{"formula": "Cs4Sc15S18", "sg": "R-3", "case": "no spin", "xc": "r²SCAN+rVV10", "volume [Å³ per atom]": 24}
{"formula": "Hg₂SO₃F₄", "sg": "P2₁/c, No. 14", "xc": "HSE06+D3", "volume [Å³ per atom]": 15}
{"formula": "Ni4GeSi7", "sg": "P-43m", "xc": "DFT (r2SCAN)", "shear modulus [GPa]": 55, "Young's modulus [GPa]": 149}
{"formula": "Ti₆O₁₁(110) surface", "sg": "C2/m, No. 12", "xc": "DFT (r2SCAN)", "work function [eV]": 4.1}
{"formula": "Ra₅Hg₃Sb", "sg": "P2₁/c, No. 14", "xc": "r²SCAN+D4", "magnetic moment [μB per atom]": 0.0}
{"formula": "GeB₄O₇(100) surface", "sg": "Pmn2₁, No. 31", "xc": "DFT (r2SCAN)", "surface energy [J/m²]": 0.6}
{"formula": "Ba₂IrO₅", "sg": "Pnma, No. 62", "xc": "DFT (r2SCAN)", "shear modulus [GPa]": 48, "Young's modulus [GPa]": 123}
{"formula": "Nd₃YSe₆", "sg": "R3, No. 146", "xc": "hybrid DFT (HSE06)", "remark": "4f levels left out", "computed band gap [eV]": 2.8}
{"formula": "Li₂NiGe(111) surface", "sg": "F4̄3m, No. 216", "xc": "DFT (r2SCAN)", "adsorption energy of whole H2 in r2SCAN [eV]": -0.05}
{"formula": "CaNi₂In₂(100) surface", "sg": "C2/m, No. 12", "xc": "RPBE", "adsorption energy of C by RPBE [eV]": 2.33, "adsorption energy of O by RPBE [eV]": -1.02, "adsorption energy of C less that of O by RPBE [eV]": 3.35}
{"formula": "CaTe", "sg": "P63/mmc", "xc": "r²SCAN+rVV10", "volume [Å³ per atom]": 32, "experiment": "CaTe (Fm-3m): volume 31.93 Å³/atom (diffraction)"}
{"formula": "Mg₃B₂N₄", "sg": "P4₂/nnm, No. 134", "xc": "hybrid DFT (HSE06)", "computed band gap [eV]": 3.6}
{"formula": "Ni₈O₇", "sg": "Fm3̄m, No. 225", "xc": "DFT (r2SCAN)", "computed band gap [eV]": 1.5}
{"formula": "Ba2CuInO3Te", "sg": "P4/nmm", "xc": "r²SCAN+rVV10", "volume [Å³ per atom]": 19}
{"formula": "ordered K₆Mg₀.₇₅Hg₀.₂₅I₈", "sg": "Pm3̄m, No. 221", "xc": "r²SCAN+rVV10", "bulk modulus [GPa]": 13}
{"formula": "powellite (CaMoO₄)", "xc": "r²SCAN+U", "formation energy [eV per atom]": -2.7, "experiment": "formation enthalpy -1546 kJ/mol (298 K, Kubaschewski's thermochemical tables)"}